[PBE+D3] ordered Mg0.5Cd0.25Hg0.25I2 [No. 6]: mean electron effective mass = 0.38 m_e
[DFT-PBE] Rb2O [No. 166]: calculated band gap = 0.20 eV
[DFT-PBE] ordered AlP0.5As0.5 [No. 156]: volume = 22.1 Å³/atom
[vdW-DF-cx] α-SnO, sheet, 1 layer: ionization energy = 5.18 eV; vs experiment: SnO (P4/nmm): ionisation energy 4.65 eV (film, p-type, measured in air, photoelectron spectroscopy in air)
[DFT-r2SCAN] AuInSn [No. 166]: formation energy = -0.19 eV/atom
[DFT-PBEsol] ZrPtGe [No. 216], (1 1 0) slab, 4.3 Å film (remark: doubtful: the gap is so narrow that the bands may be crossed or inverted): calculated band gap = 0.11 eV
[DFT-HSE06] BiTeI, sheet, under +0.75% of biaxial strain in its plane (remark: doubtful): ionization energy = 6.17 eV
[DFT-PBEsol] KAgIn2Se4 [No. 82] (remark: doubtful: it relaxed to a cell whose proportions differ from the given one's by over 8%): calculated band gap = 0.19 eV
[PW91] ZrTiSi2 [Pmn21], (100) surface, 7.5 Å film: work function = 3.47 eV
[AM05] Ni [Fm-3m], (111) surface, 6.0 Å film: calculated band gap = 0.00 eV; vs experiment: bulk Ni (Fm-3m): band gap 0 eV (a metal, no gap)
[WC] SnS [No. 62], (1 1 0) slab, 9.4 Å film (remark: doubtful): surface energy = 0.51 J/m2
[PBE+D3(BJ)] Sb2SSeI2 [No. 11], substitutional Ti on the Sb site (3-fold site), 1 in 8: net spin moment of the cell = 0.997 μB, largest spin moment on one atom = 0.738 μB
[SevenNet-0 (machine-learned potential)] LiH2OBr [Cmcm]: volume = 13.1 Å³/atom; vs experiment: volume 12.80 Å³/atom (diffraction)
[DFT-PBEsol] Sc4Y2O9 [No. 146], neutral vacancy on the Sc sublattice (5-fold site), 60-atom cell: net spin moment of the cell = 1 μB, largest spin moment on one atom = 0.344 μB
[DFT-HSE06] Bi2Te2Se [R-3m], sheet, 2 layers: calculated band gap = 0.80 eV; vs experiment: bulk Bi2Te2Se (kawazulite, rhombohedral tetradymite-type, R-3m): band gap 0.28 eV (295 K, infrared transmission)
[DFT-PBEsol] HfWO4 [No. 65]: lattice constant a = 6.766 Å, lattice constant b = 6.937 Å, lattice constant c = 3.025 Å
[DFT (LDA)] GeSi3C3Sn [No. 156], neutral vacancy on the Si sublattice (site 1 of 3), 32-atom cell: density of states within about 0.4 eV of the Fermi level = 0.170 states/eV per atom
[DFT-PBE] SnGe7 [P-43m], neutral Sn vacancy, 32-atom cell: density of states within about 0.4 eV of the Fermi level = 0.261 states/eV per atom
[PET-OMat-S (machine-learned potential)] FeTi2P2Cl2 [No. 8]: volume = 19.3 Å³/atom
[HSE06@PBE] ordered Mg0.5Zn0.5SiN2 [No. 4], neutral antisite Mg on the Zn sublattice, 32-atom cell: calculated widest gap near the Fermi level = 5.230 eV, calculated gap between filled and empty levels = 5.230 eV
[DFT-PBEsol] ZnGaPS [No. 160]: calculated smallest direct gap = 1.764 eV
[DFT-r2SCAN] LaNiSnH2 [No. 194], (11-20) slab, 6.7 Å film: density of states within about 0.2 eV of the Fermi level = 0.534 states/eV per atom
[r2SCAN+rVV10] CsCl-type LaHg [Pm-3m], neutral La vacancy, 32-atom cell, Hg-rich (remark: doubtful: it includes the strain energy of another functional's geometry): formation energy = 0.65 eV
[DFT (LDA)] beta-Si3N4 [No. 176], substitutional Bi on the Si site, 1 in 12 (remark: doubtful): net spin moment of the cell = 0.500 μB, largest spin moment on one atom = 0.128 μB
[PET-OMat-S (machine-learned potential)] WRu [No. 166], (11-20) slab, 6.9 Å film: surface energy = 2.68 J/m2
[DFT-PBEsol] Li2NbBiO6 [No. 146], substitutional Pb on the Li site (site 1 of 2), 1 in 14: lattice constant a = 5.400 Å, lattice constant c = 14.35 Å, mean distance from the doped site to its 6 nearest neighbours = 2.258 Å, change in volume per atom = 2.285 %
[DFT-PBE] ordered Cd0.6Zn0.4S0.4Se0.6 [No. 8]: shortest distance between two atoms = 2.361 Å
[MACE-MPA-0 (machine-learned potential)] ordered AlP0.75As0.25 [No. 38], neutral vacancy on the P sublattice (site 1 of 2), 32-atom cell, from the pure elements: formation energy = 3.54 eV
[DFT-PBE] ordered In0.75Al0.25As [No. 8]: volume = 28.0 Å³/atom
[DFT-PBE] ordered Hf0.5Zr0.5O2 [No. 59], (0 1 0) slab, 7.2 Å film: surface energy = 0.91 J/m2
[DFT-PBEsol] Al2PSb [P3m1]: highest zone-centre vibration of the computed cell = 411.6 cm⁻¹
[DFT-PBE] Cs2PdF6 [Fm-3m], (110) surface, 9.5 Å film: ionization energy = 7.08 eV